Within DFT-r2SCAN, La2FeAlO6 (C2/m) (remark: not the ground state) is found to have a largest spin moment on one atom of 4.042 μB.
Within rVV10, Ca2MnBr6 (P-31m) is found to have a largest spin moment on one atom of 4.527 μB.
Within GAM, RbCrCl3 (C2/c) (remark: not the ground state) is found to have a largest spin moment on one atom of 3.793 μB.
Within DFT-PBEsol, Y2MnSe4 (I41/amd) is found to have a largest spin moment on one atom of 4.262 μB.
The (110) surface of FeBi2F8 (C2/m) (11.5 Å film) was studied in r2SCAN+rVV10, where its largest spin moment on one atom equals 3.528 μB.
Within rVV10, a two-dimensional structure of MnTeMoO6 (P21212) (2L) (remark: not the ground state) is found to have a largest spin moment on one atom of 4.229 μB.
Within DFT-r2SCAN, NiSiO3(001) (C2/c) (slab thickness = 9.7 Å) is found to have a largest spin moment on one atom of 1.698 μB.
Within DFT-PBEsol, double perovskite La2ZnIrO6(010) (slab thickness = 5.7 Å) is found to have a largest spin moment on one atom of 0.446 μB.
Ba3UAgS6 (R-3c) was studied in TASK, where its largest spin moment on one atom equals 1.376 μB.
Lu2Ga2B4O11N (P1) was studied in BEEF-vdW, where its largest spin moment on one atom equals 0.564 μB.
Cs2VF4(100) (I4/mmm) (slab thickness = 10.6 Å) was studied in r2SCAN+D3(BJ)-ATM (remark: not the ground state), where its largest spin moment on one atom equals 2.436 μB.
Within DFT-HSE06, a molybdenum-for-gallium substitution (MoGa) (site 2 of 2) in CaGa4O7 (C2/c) (1/16 substitution) (remark: doubtful: two programs disagree under PBEsol) is found to have a largest spin moment on one atom of 0.628 μB.
Na2Li2IrO4(001) (C2/m) (slab thickness = 6.0 Å) was studied in r2SCAN+rVV10, where its largest spin moment on one atom equals 0.538 μB.
FeNbO4 (C2/m) was studied in HLE16 (remark: not the ground state), where its largest spin moment on one atom equals 4.025 μB.
Within rMS-RPBEl, MnZnCr4S8 (F-43m) is found to have a largest spin moment on one atom of 4.232 μB.
Within r2SCAN+rVV10, Ni2VPO7 (Cm) is found to have a largest spin moment on one atom of 1.682 μB.
YbCrO3 orthochromite was studied in mTASK (remark: 4f levels left out; 4f moments left out), where its largest spin moment on one atom equals 3.045 μB. Experiment gives it an ordered moment of 2.8 μB (for Cr, 4.2 K).
Gd12AsO17 (P31m) was studied in DFT-r2SCAN, where its largest spin moment on one atom equals 6.952 μB.
double perovskite La2MnNiO6 (P21/c) was studied in DFT-PBEsol, where its largest spin moment on one atom equals 2.643 μB. Experimentally, La2MnNiO6 (double perovskite) has an ordered moment of 3 μB (ceramic, for Mn, neutron diffraction).
La2ScFeO6 (P-1) was studied in PBEsol+U (remark: not the ground state), where its largest spin moment on one atom equals 4.117 μB.
Within DFT (LDA), Cd4Sn8Zn4O15N (Cm) (remark: doubtful) is found to have a largest spin moment on one atom of 0.000 μB.
Within DFT-PBEsol, Rb2KMnF6 (I4/m) is found to have a largest spin moment on one atom of 3.328 μB.
Within DFT-PBEsol, V8O19Br (Cm) is found to have a largest spin moment on one atom of 0.207 μB.
Na2MnSnSe4 (I-4) was studied in DFT-PBEsol, where its largest spin moment on one atom equals 4.113 μB.
Ir2NiO6(100) (P42/mnm) (slab thickness = 6.6 Å) was studied in DFT-HSE06 (remark: doubtful), where its largest spin moment on one atom equals 1.654 μB.
Within DFT-r2SCAN, a (110)-oriented slab of InMnI3 (slab thickness of about 8 Å, surface indexed in the ordered cell) (remark: not the ground state) is found to have a largest spin moment on one atom of 4.402 μB.
SrRhCoO6 (P312) was studied in HISS, where its largest spin moment on one atom equals 1.067 μB.
Within HISS, KMoPO5Cl(100) (P4/nmm) (slab thickness = 9.7 Å) is found to have a largest spin moment on one atom of 0.510 μB.
CsScMnBr6(11-20) (P312) (slab thickness = 10.2 Å) was studied in DFT-HSE06, where its largest spin moment on one atom equals 4.659 μB.
Within r2SCAN+SOC, CsCoF3 (P63/mmc) is found to have a largest spin moment on one atom of 2.735 μB and a largest orbital moment on one atom, in size of 0.097 μB.
Within rVV10, an iron-for-molybdenum substitution (FeMo) (site 1 of 3) in ordered MoS0.5Te1.5 (P-6m2) (1/12 substitution) is found to have a largest spin moment on one atom of 1.570 μB.
Ni2SiO4 (Fd-3m) was studied in r2SCAN0, where its largest spin moment on one atom equals 1.754 μB. When Ni2SiO4 (Pnma) is measured, the ordered moment is 2.08 μB (for Ni, 2 K, neutron powder diffraction).